{"compound": "SnIn5SbAs2Te", "space_group": "P1", "method": "DFT (r2SCAN)", "energy of mixing from In5SnSb3Te and In5SnAs3Te in the P1 structure [meV/atom]": 3.284}
{"compound": "MoNi2", "space_group": "P6/mmm", "system": "Fe substituting for Ni, 1 in 24", "method": "v2-sregTM", "density of states within about 0.4 eV of the Fermi level [states/eV per atom]": 0.966, "spin polarisation near the Fermi level [%]": -11.22, "net spin moment of the cell [μB]": 4.25, "largest spin moment on one atom [μB]": 2.628}
{"compound": "Nb2PtAl3", "space_group": "P63/mmc", "system": "(10-10) surface, 13.5 Å film", "method": "DFT (PBEsol)", "density of states within about 0.2 eV of the Fermi level [states/eV per atom]": 0.536}
{"compound": "PbCs2SbH", "space_group": "P2_1/m", "method": "DFT (PBEsol)", "remark": "without LO-TO splitting", "highest zone-center phonon [cm-1]": 1262}
{"compound": "Ba3P2S8", "space_group": "P-3m1", "method": "DFT (PBEsol)", "volume [Å³/atom]": 24.8}
{"compound": "Pt3Co7Fe4", "space_group": "P4mm", "method": "PET-OMat-S (machine-learned potential)", "elastic constant C44 [GPa]": 122.4, "Poisson's ratio (Hill average)": 0.312}
{"compound": "alpha-V2Zn3O8", "system": "Cd_Zn (site 1 of 2), 1 out of 6", "lab value": "undoped V2Zn3O8 (Cmce): band gap = 2.96 eV (powder, UV-vis absorption edge with integrating sphere)", "method": "DFT (r2SCAN)", "calculated widest gap near the Fermi level [eV]": 3.096, "calculated gap between filled and empty levels [eV]": 3.096}
{"compound": "GeSi13", "space_group": "C2", "system": "neutral H_i, 56-atom simulation cell", "method": "DFT (PBEsol)", "largest shift of a host atom [Å]": 0.484}
{"compound": "TlCdAsBr6", "space_group": "P312", "system": "(11-20) surface, 3.5 Å film", "method": "hybrid DFT (HSE06)", "ionization potential [eV]": 6.92}
{"compound": "defect chalcopyrite Al2HgS4", "system": "neutral v_S, 35-site supercell, all Δμ = 0 relative to the elemental phases", "method": "hybrid DFT (HSE06)", "remark": "doubtful: it includes the strain energy of another functional's geometry", "formation energy [eV]": 2.67}
{"compound": "(001)-oriented Cd2SiO4 surface", "space_group": "Fddd", "system": "film thickness 14.8 Å", "method": "hybrid DFT (HSE06)", "calculated smallest direct gap [eV]": 2.920}
{"compound": "Ba2GeAs2", "space_group": "P21/c", "method": "PBEsol+D3(BJ)", "formation energy [eV/atom]": -0.93}
{"compound": "Al3In5As8", "space_group": "Pm", "system": "neutral v_In (site 5 of 5), 32-site supercell, all Δμ = 0 relative to the elemental phases", "method": "DFT-LDA", "remark": "doubtful: it includes the strain energy of another functional's geometry", "formation energy [eV]": 3.55}
{"compound": "(100)-oriented BaSO4 surface", "space_group": "Pnma", "system": "film thickness 8.8 Å", "method": "hybrid DFT (HSE06)", "calculated band gap [eV]": 6.23}
{"compound": "(100)-oriented SnCrO4 surface", "space_group": "I-4m2", "system": "film thickness 5.7 Å", "method": "hybrid DFT (HSE06)", "electron affinity [eV]": 5.59}
{"compound": "CsCl-type AuTm", "space_group": "Pm-3m", "method": "hybrid DFT (HSE06)", "density of states within about 0.2 eV of the Fermi level [states/eV per atom]": 2.162, "spin polarisation near the Fermi level [%]": -78.89, "largest spin moment on one atom [μB]": 1.604}
{"compound": "CaMgCu", "space_group": "Pbcm", "system": "neutral Ar interstitial, 24-atom cell, from the pure elements", "method": "MS-PBEl", "remark": "doubtful: it includes the strain energy of another functional's geometry", "formation energy [eV]": 3.84}
{"compound": "(100)-oriented BiCoZr3 surface", "space_group": "P2_1/m", "system": "film thickness 13.5 Å", "method": "DFT (r2SCAN)", "density of states within about 0.2 eV of the Fermi level [states/eV per atom]": 0.884}
{"compound": "Ga8P3As5", "space_group": "Cm", "system": "neutral v_Ga (site 6 of 8), 32-site supercell, all Δμ = 0 relative to the elemental phases", "method": "DFT (PBEsol)", "remark": "doubtful", "formation energy [eV]": 2.98}
{"compound": "AuCuIn4", "space_group": "P4/mmm", "system": "(101) surface, 11.1 Å film", "method": "DFT (r2SCAN)", "surface energy [J/m2]": 0.72}
{"compound": "hexagonal ZrP", "space_group": "P63/mmc", "system": "Sc substituting for Zr, 25% Sc", "method": "DFT-LDA", "density of states within about 0.4 eV of the Fermi level [states/eV per atom]": 0.340}
{"compound": "Cu6YO8", "space_group": "Fm-3m", "method": "PBEsol+DMFT", "largest lasting moment of a d shell in the paramagnet [μB]": 0.548, "largest instantaneous moment of a d shell [μB]": 0.901}
{"compound": "Tl2HgGeTe4", "space_group": "I-42m", "system": "(100) surface, 8.3 Å film", "method": "AM05", "remark": "doubtful: it includes the strain energy of another functional's geometry", "surface energy [J/m2]": 0.19}
{"compound": "MgCd2ZnSe4", "space_group": "P3m1", "system": "(11-20) surface, 6.3 Å film", "method": "r²SCAN+D3(BJ)", "ionization potential [eV]": 6.16}
{"compound": "AlB3N3P", "space_group": "Imm2", "method": "HSE06+D3(BJ)", "calculated band gap [eV]": 0.00}
{"compound": "Mg2AgGaSe4", "space_group": "I-42m", "method": "DFT (PBEsol)", "electron effective mass [m_e]": 0.13}
{"compound": "CoCl3", "space_group": "P-31m", "system": "sheet, 1-layer slab", "method": "rVV10", "electron affinity [eV]": 5.58}
{"compound": "Pd4AgO8", "space_group": "C2/m", "system": "(110) surface, 5.2 Å film", "method": "DFT (PBEsol)", "calculated band gap [eV]": 0.00}
{"compound": "Ga10AgLa2", "space_group": "C2/m", "system": "neutral v_Ga (site 3 of 4), 26-atom simulation cell", "method": "DFT (PBEsol)", "density of states within about 0.4 eV of the Fermi level [states/eV per atom]": 0.335}
{"compound": "Cu2Pt3Ba", "space_group": "P6/mmm", "system": "neutral Cu_Pt, 36-atom simulation cell", "method": "HISS", "density of states within about 0.4 eV of the Fermi level [states/eV per atom]": 0.204}
{"compound": "Pt6Mg2B", "space_group": "P4/mmm", "system": "neutral Pt_i, 36-site supercell, all Δμ = 0 relative to the elemental phases", "method": "hybrid DFT (HSE06)", "remark": "doubtful: it includes the strain energy of another functional's geometry", "formation energy [eV]": 2.18}
{"compound": "V2ZnO6", "space_group": "Amm2", "system": "neutral Va_O (1-fold site), 36-atom simulation cell", "lab value": "undoped V2ZnO6 (C2/m): band gap = 2.09 eV (powder, diffuse reflectance)", "method": "EV93", "calculated widest gap near the Fermi level [eV]": 0.798, "calculated gap between filled and empty levels [eV]": 0.000}